First-principles data

SnO2 in P1 by GGA-PBEsol -> average volume per atom 27 Å3/atom; vs measured: SnO2 (P42/mnm): volume 11.91 Å³/atom (diffraction)